Simulation summary

PbHgSeTe (P3m1) by PBE => lowest optical phonon at the zone centre (negative if imaginary) 10.97 cm⁻¹
PtPd2Ni5Si8 (Pm), -4.5% biaxial strain in the (100) plane by RPBE => density of states within about 0.4 eV of the Fermi level 0.278 states/eV per atom
tin(II) selenide, freestanding sheet by r2SCAN (remark: doubtful: it relaxed to a cell whose proportions differ from the given one's by over 8%) => electron affinity 3.24 eV
zirconium(III) nitride (Fm$\bar{3}$m), in the TiN lattice by PBEsol => density of states within about 0.2 eV of the Fermi level 0.255 states/eV per atom, mean Fermi velocity 12.35 10⁵ m/s, shear modulus (Hill average) 257.5 GPa, Young's modulus (Hill average) 685.1 GPa, elastic constant C11 1521 GPa, elastic constant C12 249.6 GPa; vs lab value: unstrained ZrN (NaCl type, Fm-3m): shear modulus 159 GPa; unstrained ZrN (fcc, Fm-3m): Young's modulus 510 GPa
niobium monophosphide (I4$_1$md), biaxially strained by -0.75% in the (100) plane by PBE => energy relative to the unstrained cell 1.691 meV/atom, mean in-plane stress, positive in tension -2.254 GPa
RuCo$_2$NiSi$_8$ (P4/mmm), at a pressure of 8 GPa by PBE => density of states within about 0.4 eV of the Fermi level 0.337 states/eV per atom
VPtNi (Imm2) by CHGNet 0.3.0 (machine-learned potential) => volume 13.2 Å³/atom
HfAl (P-6m2), -2% uniaxial strain along [1-100] by PBEsol => mean transverse strain 0.812 %
cubic cadmium(II) sulfide (F$\bar{4}$3m), biaxially strained by +1.5% in the (110) plane by PBEsol => volume 25.2 Å³/atom; vs lab value: unstrained CdS (F-43m): volume 24.81 Å³/atom (diffraction)
cubic perovskite barium titanium oxide, biaxially strained by +1.6% in the (001) plane, cell otherwise fixed by rigid-ion Morse (force field) => energy relative to the unstrained cell 6.924 meV/atom, mean in-plane stress, positive in tension 5.181 GPa
Li4AgInSn2 (R-3m) by PBE => lattice constant a 4.721 Å, lattice constant c 23.16 Å, density 5.436 g/cm³, mean distance to the nearest neighbour 2.831 Å, shortest distance from Ag to its first shell of neighbours 2.834 Å, longest distance from Ag to its first shell of neighbours 2.880 Å
Na$_3$Zr$_3$In$_2$C$_2$ (P$\bar{4}$m2) by r2SCAN => volume 19.9 Å³/atom
WNb3STe7 (Pm) by LDA (remark: doubtful: it includes the strain energy of another functional's geometry) => formation energy -0.41 eV/atom
L12 Pd3Au (Pm-3m), +1% biaxial strain in the (110) plane by PBEsol (remark: without LO-TO splitting) => highest zone-center phonon frequency 210 cm-1
Zr$_2$Co$_2$In (P4/mbm) by PBEsol => volume 16.4 Å³/atom
K$_2$In$_2$V$_2$O$_7$ (P1) by PBE+U => volume 14.5 Å³/atom